Simulation summary

formula & space group & system & theory & remark & result & observed \\
\hline
Si3B22C4 & P1 & (11-1) surface & r2SCAN & may be polar & E$_{surf}$ 2.83 J/m^2 & - \\
S$_{6}$O$_{18}$ & P$\bar{1}$ & - & r2SCAN+D4 & - & net magnetic moment μ 0.00 Bohr magnetons per atom & - \\
tricobalt boride (Co$_{3}$B) & Pnma & - & r2SCAN & - & volume per atom 9.2 Å^3/atom & volume = 9.54 Å³/atom (diffraction) \\
NbWCo$_{2}$ & R3m & - & r2SCAN & - & net magnetic moment μ 0.03 Bohr magnetons per atom & - \\